Simulation summary

A neutral Ag-site vacancy (VAg) in Hf2Pd3Ag in P4mm, tetragonal (24-site supercell) was studied in DFT-r2SCAN, where its near-Fermi-level density of states (DOS, window half-width ≈ 0.4 eV) equals 0.442 states/eV per atom. A neutral Nb-site vacancy (VNb) in ZrNbCo4 in F-43m, cubic (24-site supercell) was studied in DFT-PBEsol, where its near-Fermi-level density of states (DOS, window half-width ≈ 0.4 eV) equals 1.387 states/eV per atom, its DOS spin polarization near EF equals -5.60 %, its net μ_spin per cell equals 2.235 μ_B and its largest on-site spin moment equals 0.353 μ_B. A (10-10)-oriented surface of SrPdIn in P-62m, hexagonal (d_slab = 13.0 Å) was studied in DFT-r2SCAN, where its surface energy σ equals 0.8 J m⁻². A (10-10)-oriented surface of VSn in P6/mmm, hexagonal (d_slab = 12.5 Å) was studied in r²SCAN+SOC, where its E_vac − EF equals 4.2 eV. Within DFT (LDA), Ni3Si2Ge2 in Cm, monoclinic (remark: doubtful: it includes the strain energy of another functional's geometry) is found to have a Ni3Si4–Ni3Ge4 mixing energy (R-3m endmembers as reference) of 23.02 meV/atom. Within DFT-PBEsol, a neutral Mg-on-Pt antisite in SrMg2PtIn in I4mm (25-atom cell, from the pure elements) is found to have a formation energy E_f of 2.1 eV. Nb3V3Fe2 in Fmmm, orthorhombic was studied in DFT-r2SCAN, where its near-Fermi-level density of states (DOS, window half-width ≈ 0.4 eV) equals 0.734 states/eV per atom. Y2TeSe2 in C2/m, monoclinic was studied in PBEsol0, where its calculated energy gap equals 1.9 eV. Within DFT-PBEsol, LaPtAlSi2 in I4mm, tetragonal is found to have a minimum optical phonon frequency ω_min at the Γ point (imaginary modes negative) of 78.21 1/cm. Within r²SCAN+rVV10, a (11-20)-oriented surface of MgTi3O6 in R-3, rhombohedral (d_slab = 7.7 Å) is found to have an ionization energy of 4.1 eV. Within PET-OMat-S (machine-learned potential), a neutral Ta-site vacancy (VTa) (site 2 of 2) in Ta2Nb4C3 in Cm, monoclinic (27-atom cell, μi = μi(pure element)) is found to have a formation energy E_f of 4.3 eV. I substituting for Te (ITe) (12-fold site) in keithconnite (Pd20Te7) (1/14 substitution) was studied in DFT-HSE06, where its energy of substitution equals 1.5 eV. Within PBEsol+U, SrZn2P2 in I4/mmm, tetragonal (remark: doubtful: the gap is so narrow that the bands may be inverted) is found to have an electron effective mass of 0.26 m_e. Within DFT-r2SCAN, Ca2AlGeP in P21/m is found to have a lattice constant a of 6.619 angstrom, a b lattice parameter of 4.223 angstrom, a unit cell dimension c of 8.526 angstrom and an angle β between the conventional lattice vectors a and c of 94.50 degrees. Ba substituting for K in KTaO3 in C2/c (1 in 8) was studied in DFT-r2SCAN, where its net μ_spin per cell equals 1 μ_B and its largest on-site spin moment equals 0.201 μ_B. A (0 1 0)-oriented surface of Ag2GeS3 in Imm2, orthorhombic (d_slab = 11.6 Å) was studied in DFT-HSE06, where its calculated smallest valence-to-conduction band gap at the same k-point equals 1.185 eV. In experiments on bulk Ag2GeS3 (Cmc21), the smallest direct gap is 2.13 eV (powder, UV-vis diffuse reflectance). Within DFT-r2SCAN, Ti12SnPb3 in Imm2, orthorhombic is found to have a volume per atom of 18 Å³ per atom. Within DFT-r2SCAN, a (11-20)-oriented surface of AuAgCuIn in P3m1, trigonal (d_slab = 8.9 Å) is found to have a surface energy σ of 0.6 J m⁻². Ga3Al2AsP3Sb in C2, monoclinic was studied in DFT-r2SCAN (remark: doubtful), where its direction-averaged hole mass mh (harmonic mean) equals 0.248 m_e. As substituting for Ru in RuO2 in Pa-3 (1 in 8) was studied in r²SCAN+SOC, where its energy of substitution equals 1.2 eV. Within DFT-HSE06, neutral interstitial C (C_i) in Zr3Ir2RhAl3 in P31m, trigonal (27-site supercell) is found to have a near-Fermi-level density of states (DOS, window half-width ≈ 0.4 eV) of 0.424 states/eV per atom. A neutral Nb-site vacancy (VNb) (site 1 of 3) in Nb5C2 in P-1, triclinic (28-site supercell) was studied in r²SCAN+D3(BJ), where its near-Fermi-level density of states (DOS, window half-width ≈ 0.4 eV) equals 0.641 states/eV per atom. A neutral H-site vacancy (VH) in Ba4N2HBr in R-3m, rhombohedral (32-atom cell, μi = μi(pure element)) was studied in DFT-r2SCAN, where its formation energy E_f equals 1.0 eV. LiNbFeSn in F-43m, cubic was studied in SevenNet-l3i5+D3(BJ) (machine-learned potential), where its compression modulus equals 192 GPa.